At the DFT (PBE) level, face-centered cubic cobalt metal shows a C12 of 174.7 GPa, a C44 of 148.5 GPa and a highest spin moment of any atom of 1.665 Bohr magnetons. Measurements on Co (Fm-3m) find a C12 of 160 GPa (298 K) and a C44 of 92 GPa (298 K). Measurements on Co (cubic close-packed (fcc), nanocrystalline, Fm-3m) find an ordered moment of 1.8 μB (film, 21.6 nm, for Co, 300 K, SQUID magnetometry).

According to r2SCAN meta-GGA, nickel (Ni) has a C12 of 173.6 GPa, a C44 of 142.4 GPa, a highest spin moment of any atom of 0.737 Bohr magnetons, a Voigt-Reuss-Hill Poisson ratio ν_VRH of 0.292, a longitudinal wave velocity of the polycrystalline aggregate of 6.230 km/s and a vt (polycrystal) of 3.377 km/s. Experimentally, it has a C12 of 147 GPa (single crystal, bulk value, ultrasonic), a C44 of 124.7 GPa (single crystal, 293 K, adiabatic), an ordered moment of 0.6 μB (for Ni, reduced to saturation at 0 K), a Poisson's ratio of 0.3 (fcc), a longitudinal speed of sound of 5630 m/s (from measured elastic properties) and a transverse speed of sound of 3078 m/s (293 K, unmagnetised, hard).

According to DFT (PBEsol), VHf (Pm-3m) (remark: not the ground state) has a C12 of 91.72 GPa, a C44 of 29.39 GPa, a highest spin moment of any atom of 1.359 Bohr magnetons, a Voigt-Reuss-Hill Poisson ratio ν_VRH of 0.389, a longitudinal wave velocity of the polycrystalline aggregate of 3.554 km/s and a vt (polycrystal) of 1.517 km/s.

According to DFT (PBEsol), bcc Fe (Im-3m) has a C12 of 178.3 GPa, a C44 of 126.4 GPa and a highest spin moment of any atom of 2.070 Bohr magnetons. Experimentally, it has a C12 of 141 GPa (α, bcc, single crystal, 298 K), a C44 of 118 GPa (bcc, single crystal, 298 K) and an ordered moment of 2.2 μB (for Fe, neutron scattering).

According to DFT (PBEsol), L12 FeNi₃ has a C12 of 178.7 GPa, a C44 of 149.1 GPa, a highest spin moment of any atom of 2.833 Bohr magnetons, a Voigt-Reuss-Hill Poisson ratio ν_VRH of 0.292, a longitudinal wave velocity of the polycrystalline aggregate of 6.362 km/s and a vt (polycrystal) of 3.451 km/s. Experimentally, it has a C12 of 153.8 GPa (rectangular parallelepiped resonance), a C44 of 123 GPa (rectangular parallelepiped resonance) and an ordered moment of 2.97 μB (for Fe, neutron diffraction).

At the DFT-LDA level, cubic HfO2 (Fm-3m) (remark: doubtful) shows a C12 of 123.0 GPa.

According to DFT (PBEsol), manganese monoselenide (MnSe) (Fm3̄m) (remark: not the ground state) has a C12 of 16.99 GPa, a C44 of 27.70 GPa, a highest spin moment of any atom of 3.964 Bohr magnetons, a Voigt-Reuss-Hill Poisson ratio ν_VRH of 0.226, a longitudinal wave velocity of the polycrystalline aggregate of 4.143 km/s and a vt (polycrystal) of 2.464 km/s.

At the DFT (PBEsol) level, infinite-layer CaFeO₂ (P4/mmm) (lattice fixed to that of CaCuO₂) shows a C12 of 89.85 GPa, a C13 of 49.01 GPa, a C33 of 166.5 GPa, a C44 of 57.00 GPa, a highest spin moment of any atom of 2.728 Bohr magnetons and a Voigt-Reuss-Hill Poisson ratio ν_VRH of 0.224.